{"compound": "Be3ZnSe4", "space_group": "P-43m, #215", "method": "GFN1-xTB (tight binding)", "lowest optical phonon at the zone centre (negative if imaginary) [cm⁻¹]": 112.0}
{"compound": "HfRh2Zn", "space_group": "I4/mmm, #139", "system": "on the lattice of TaRh2Zn", "method": "HSE06 hybrid DFT", "lowest optical phonon at the zone centre (negative if imaginary) [cm⁻¹]": 147.6}
{"compound": "MnRuNiAl", "space_group": "F-43m", "method": "DFT (PBEsol)", "lowest optical phonon at the zone centre (negative if imaginary) [cm⁻¹]": 207.7}
{"compound": "NaScBi2O6", "space_group": "R3, #146", "system": "+3% biaxial strain in the (0001) plane", "method": "r2SCAN meta-GGA", "lowest optical phonon at the zone centre (negative if imaginary) [cm⁻¹]": 102.6}
{"compound": "PtSSe", "space_group": "C2/m", "method": "optPBE-vdW", "lowest optical phonon at the zone centre (negative if imaginary) [cm⁻¹]": 93.35}
{"compound": "HfZr2SiO8", "space_group": "I-42m, #121", "system": "at 5 GPa", "method": "r2SCAN meta-GGA", "lowest optical phonon at the zone centre (negative if imaginary) [cm⁻¹]": 134.6, "mean electronic relative permittivity": 4.519, "long-wavelength refractive index (mean over directions)": 2.126, "birefringence (extraordinary less ordinary index)": -0.073}
{"compound": "NaMgLa2", "space_group": "Pmm2, #25", "method": "DFT (PBEsol)", "lowest optical phonon at the zone centre (negative if imaginary) [cm⁻¹]": 58.13}
{"compound": "LaYO2", "space_group": "R-3m, #166", "method": "DFT-LDA", "lowest optical phonon at the zone centre (negative if imaginary) [cm⁻¹]": 96.41}
{"compound": "LaSc3S4", "space_group": "Pm-3m, #221", "system": "+0.75% biaxial strain in the (001) plane", "method": "MACE-MPA-0 (machine-learned potential)", "lowest optical phonon at the zone centre (negative if imaginary) [cm⁻¹]": 56.28}
{"compound": "MoVSe4", "space_group": "P-6m2", "method": "r²SCAN+rVV10", "lowest optical phonon at the zone centre (negative if imaginary) [cm⁻¹]": 24.34}
{"compound": "Zr4HfRu", "space_group": "P4/mmm, #123", "method": "HSE06 hybrid DFT", "lowest optical phonon at the zone centre (negative if imaginary) [cm⁻¹]": 66.76}
{"compound": "FePtNi", "space_group": "I4mm, #107", "system": "+1.6% biaxial strain in the (110) plane", "method": "DFT (PBEsol)", "lowest optical phonon at the zone centre (negative if imaginary) [cm⁻¹]": 118.6}
{"compound": "K3In2Br5", "space_group": "I4/mmm", "system": "+3.38% shear strain between [110] and [001]", "method": "HSE06 hybrid DFT", "lowest optical phonon at the zone centre (negative if imaginary) [cm⁻¹]": 16.11}
{"compound": "TiNiCu", "space_group": "I4mm, #107", "method": "r2SCAN meta-GGA", "lowest optical phonon at the zone centre (negative if imaginary) [cm⁻¹]": 193.3}
{"compound": "BaGeAs2O8", "space_group": "C2/m, #12", "system": "-1% biaxial strain in the (001) plane", "method": "r2SCAN meta-GGA", "lowest optical phonon at the zone centre (negative if imaginary) [cm⁻¹]": 70.50, "mean electronic relative permittivity": 3.121, "long-wavelength refractive index (mean over directions)": 1.767}
{"compound": "SrNiAuZn", "space_group": "R3m, #160", "system": "on the lattice of SrNiCuZn", "method": "HSE06 hybrid DFT", "lowest optical phonon at the zone centre (negative if imaginary) [cm⁻¹]": 84.55}
{"compound": "Nb2Pt", "space_group": "I4/mcm, #140", "method": "PET-MAD-S 1.6 (machine-learned potential)", "lowest optical phonon at the zone centre (negative if imaginary) [cm⁻¹]": 89.16}
{"compound": "Ga2AlB2N5", "space_group": "R3m, #160", "method": "r2SCAN meta-GGA", "lowest optical phonon at the zone centre (negative if imaginary) [cm⁻¹]": 97.58}
{"compound": "orthorhombic SiS2", "space_group": "Ibam, #72", "system": "+3% uniaxial strain along [100]", "method": "rVV10", "remark": "doubtful: it relaxed to a cell whose proportions differ from the given one's by over 8%", "lowest optical phonon at the zone centre (negative if imaginary) [cm⁻¹]": 75.45}
{"compound": "HfSnGe2O8", "space_group": "Pmmm, #47", "method": "DFT (PBEsol)", "lowest optical phonon at the zone centre (negative if imaginary) [cm⁻¹]": 83.29, "mean electronic relative permittivity": 4.729, "long-wavelength refractive index (mean over directions)": 2.175}
{"compound": "CdP2", "space_group": "Pna21, #33", "method": "r2SCAN meta-GGA", "lowest optical phonon at the zone centre (negative if imaginary) [cm⁻¹]": 57.29, "mean lattice thermal conductivity at 300 K [W/(m K)]": 9.284, "mean lattice thermal conductivity at 300 K with a single isotope of each element [W/(m K)]": 9.472, "lab value": "CdP2 (P43212): thermal conductivity 15 W/(m K) (single crystal, 300 K)"}
{"compound": "CuO", "space_group": "F-43m", "system": "-1.2% uniaxial strain along [110]", "method": "r2SCAN meta-GGA", "lowest optical phonon at the zone centre (negative if imaginary) [cm⁻¹]": 319.3}
{"compound": "hcp Cd", "space_group": "P63/mmc", "system": "-0.75% uniaxial strain along [11-20]", "method": "HSE06 hybrid DFT", "lowest optical phonon at the zone centre (negative if imaginary) [cm⁻¹]": 41.29}
{"compound": "Ir4PdAuZn6", "space_group": "I4/mmm, #139", "system": "+1% uniaxial strain along [001]", "method": "r2SCAN meta-GGA", "lowest optical phonon at the zone centre (negative if imaginary) [cm⁻¹]": 69.50}